formula & symmetry & case & method & result & measured \\
\hline
Ba2FeI6 & Fm-3m, cubic & - & LDA & crystallographic density D_x 6.219 g/cm3; mean nearest-neighbour distance 2.810 Å; a-axis length 10.53 Å; avg. NN distance at the Ba site (12 neighbors) 3.722 Å & - \\
rocksalt lead telluride & Fm-3m, cubic & -2.4% strain applied along the [001] axis & PBEsol & crystallographic density D_x 8.560 g/cm3; mean nearest-neighbour distance 3.138 Å; shortest Pb–X distance (X in the first shell) 3.138 Å; longest Pb–X distance (X = first-shell neighbor) 3.217 Å; mean transverse strain ε_trans 0.073 % & unstrained PbTe (altaite, Fm-3m): density = 8.16 g/cm³ (293 K) \\
IrPd7Ge2Si6 & Pm, monoclinic & - & PBE & crystallographic density D_x 8.460 g/cm3; mean nearest-neighbour distance 2.456 Å; a-axis length 5.668 Å; b 3.483 Å; lattice parameter c 12.44 Å; β angle of the conventional unit cell 90.23 deg & - \\
La2MnAlSe6 & P4/mmm, tetragonal & - & PBEsol & crystallographic density D_x 6.066 g/cm3; mean nearest-neighbour distance 2.611 Å; a-axis length 4.862 Å; lattice parameter c 9.653 Å; avg. NN distance at the Se site (2 neighbors) 2.425 Å & - \\
RuPtAgAl & P-43m, cubic & - & PBEsol & crystallographic density D_x 12.24 g/cm3; mean nearest-neighbour distance 2.657 Å; a-axis length 6.160 Å & - \\
hcp chromium & - & - & PBE & crystallographic density D_x 7.247 g/cm3; mean nearest-neighbour distance 2.485 Å; a-axis length 2.485 Å; lattice parameter c 4.456 Å; minimum nearest-neighbour distance for Cr 2.485 Å & Cr (Im-3m): density = 7200 kg/m³, or 7.2 g/cm³ (at STP) \\
lead selenide (PbSe) & Cmcm, orthorhombic & - & rev-vdW-DF2 & crystallographic density D_x 8.280 g/cm3; mean nearest-neighbour distance 2.846 Å; a-axis length 4.282 Å; b 11.99 Å; lattice parameter c 4.472 Å; minimum nearest-neighbour distance for Pb 2.846 Å & PbSe (cubic, Fm-3m): density = 8.15 g/cm³ \\
In4S3Te3 & R3m & - & PBE+D3(BJ) & crystallographic density D_x 6.005 g/cm3; mean nearest-neighbour distance 2.793 Å; a-axis length 3.968 Å; lattice parameter c 57.07 Å; avg. NN distance at the In site (6 neighbors) 2.821 Å & - \\
LaRu3Si2 & P6/mmm, hexagonal & initially P63/m & PBEsol & crystallographic density D_x 8.417 g/cm3; mean nearest-neighbour distance 2.558 Å; a-axis length 5.623 Å; lattice parameter c 3.590 Å; minimum nearest-neighbour distance for Ru 2.420 Å & a = 5.676, c = 3.558 Å (powder XRD at room temperature) \\
ordered YSc0.5Al0.5N2 & R-3m, rhombohedral & - & LDA & crystallographic density D_x 5.414 g/cm3; mean nearest-neighbour distance 2.238 Å; a-axis length 3.225 Å; lattice parameter c 31.24 Å; avg. NN distance at the Al site (6 neighbors) 2.161 Å & - \\
La4NiOS6 & P63mc, hexagonal & - & PBE & crystallographic density D_x 5.186 g/cm3; mean nearest-neighbour distance 2.517 Å; a-axis length 9.458 Å; lattice parameter c 6.800 Å; avg. NN distance at the Ni site (3 neighbors) 2.460 Å & - \\
Au & Im-3m & - & PBEsol & crystallographic density D_x 19.18 g/cm3; mean nearest-neighbour distance 2.808 Å; a-axis length 3.243 Å; avg. NN distance at the Au site (8 neighbors) 2.808 Å & Au (ccp, Fm-3m): density = 19.32 g/cm³ (293 K) \\